Computed values

compound, symmetry, system, measured, theory, remark, result
Er3Fe2Ge3, Cmcm, -, -, PBE, -, E_f -0.63 eV/atom
orthorhombic CdCaS2O8, "Amm2, no. 38", -1.2% uniaxial deformation along [100], -, SevenNet-0 (machine-learned potential), -, volume 12.9 Å^3/atom
rhombohedral Si5C3Ge2, "R3m, no. 160", -, -, PBE, doubtful: it includes the strain energy of another functional's geometry, E_f 0.44 eV/atom
orthorhombic AlGa2B3N6, "Amm2, no. 38", -, -, PBE+D3(BJ), -, effective mass of electrons 0.49 m_0
tetragonal Ti3CaSr2O9, "P4/mmm, no. 123", -, -, rigid-ion Morse (force field), -, volume 11.8 Å^3/atom
tetragonal CdPb3Te4, "I4/mmm, no. 139", -, -, GFN1-xTB (tight binding), -, volume 29.9 Å^3/atom
monoclinic PbCu2O2, "C2/c, no. 15", "biaxial ε∥ = -1.5%, (010) plane", -, LDA, doubtful, orientationally averaged effective hole mass (harmonic average) 1.184 m_0
2H-SiC, -, "biaxial ε∥ = +1%, (0001) plane", "unstrained SiC (cubic, F-43m): smallest direct gap 6.0 eV (300 K)", GW (G0W0 from PBE), -, calculated min. direct gap 4.843 eV
GaY2N3, P3m1, -, -, PBE, -, volume 16.2 Å^3/atom
trigonal Al2GaInSb4, "P3m1, no. 156", "P3m1 ordering, 40% unlike pairs", -, PBEsol, -, volume 30.4 Å^3/atom
monoclinic Ni3PtGeSi3, "Pm, no. 6", -, -, PBEsol, -, shortest Ge nearest-neighbour distance 2.294 Å; longest Ge–X distance (X = first-shell neighbor) 2.492 Å
SbOBr, -, "nanosheet, in the unit cell of VOBr", -, r2SCAN, -, E_vac − E_CBM 5.24 eV
CrTiSiN, R3m, +2% biaxial strain in the (0001) plane, -, MACE-MPA-0 (machine-learned potential), -, volume 11.7 Å^3/atom
SiCO4, C2221, -2.4% uniaxial strain along [001], -, PBEsol, -, orientationally averaged effective hole mass (harmonic average) 1.905 m_0; strain energy per atom 2.168 meV atom⁻¹; longitudinal stress in uniaxial tension (+) or compression (−) -2.371 GPa
orthorhombic PdRb2Te2, "Immm, no. 71", -, -, PET-OMat-S (machine-learned potential), without LO-TO splitting, highest-frequency Γ mode without LO–TO splitting 188 cm-1
tetragonal WTeO6, "P4/mmm, no. 123", -, -, MACE-MPA-0 (machine-learned potential), -, VRH shear modulus G 111.1 GPa; VRH Young's modulus 272.8 GPa; second-order elastic constant C11 474.5 GPa; second-order elastic constant C12 7.38 GPa; second-order elastic constant C13 13.37 GPa; second-order elastic constant C33 487.4 GPa
hexagonal Cu4Zr3Ge2, "P-62m, no. 189", -, -, PBEsol, -, density of states within about 0.2 eV of the Fermi energy 0.363 states/eV per atom
rhombohedral Sn5Mn5Hf4Er, "R3m, no. 160", -, -, PBE, -, E_f 0.04 eV/atom
rhombohedral AlB2N3, "R-3c, no. 167", -, -, HSEsol, -, calculated energy band gap 4.04 eV
tetragonal SnMgO2, "P4mm, no. 99", 4 GPa, -, PBE+D3(BJ), -, lattice parameter a 3.904 Å; c 12.06 Å; calculated density 4.741 g/cm^3; average nearest-neighbour interatomic distance 2.086 Å; shortest Sn nearest-neighbour distance 2.233 Å; longest Sn–X distance (X = first-shell neighbor) 2.262 Å
GaTe, -, nanosheet, -, PBEsol, -, VBM depth below vacuum 5.32 eV
monoclinic NiTi2HfSi4, "Pm, no. 6", "biaxial ε∥ = +1.5%, (100) plane", -, r2SCAN, -, lattice parameter a 4.862 Å; b-axis lattice constant 3.749 Å; c 6.889 Å; calculated density 5.979 g/cm^3; average nearest-neighbour interatomic distance 2.420 Å; shortest Ti nearest-neighbour distance 2.578 Å
monoclinic TiHfSe4, "Pc, no. 7", in the unit cell of HfTiS4, -, PBE, -, average nearest-neighbour interatomic distance 2.485 Å; average distance from the Se site to its first coordination shell 2.593 Å
monoclinic ZrHf7C8, "C2/m, no. 12", 10 GPa, -, PBE, -, density of states within about 0.4 eV of the Fermi energy 0.140 states/eV per atom
trigonal Bi6TeSe5, "P3m1, no. 156", -, -, GFN1-xTB (tight binding), -, bulk modulus K 59 GPa
trigonal HfSiC2, "P3m1, no. 156", -, -, PBEsol, doubtful, static εr 19.4
tetragonal In2Ru3Mn3C2, "P4mm, no. 99", -, -, r2SCAN, -, magnetization M 0.85 Bohr magnetons per atom
orthorhombic AlGa2P3, "Cmc21, no. 36", "biaxial ε∥ = +1.6%, (100) plane", -, revPBE, doubtful, effective mass of electrons 0.36 m_0
zinc-blende GaSb, F-43m, +0.8% biaxial strain in the (110) plane, -, MACE-MPA-0+D3(BJ) (machine-learned potential), -, volume 29.0 Å^3/atom
tetragonal PtFe2Co, "P4/mmm, no. 123", -, -, SevenNet-l3i5 (machine-learned potential), not the ground state, bulk modulus K 234 GPa
rutile GeO2, "P42/mnm, no. 136", "biaxial ε∥ = -1%, (100) plane", "unstrained GeO2 (rutile-type, P42/mnm): highest zone-centre phonon 873 cm⁻¹ (300 K, micro-Raman spectroscopy)", PBE, without LO-TO splitting, highest-frequency Γ mode without LO–TO splitting 795 cm-1
AgSn, P3m1, -, -, PBE, doubtful: it relaxed to a cell whose proportions differ from the given one's by over 8%, calculated energy band gap 0.00 eV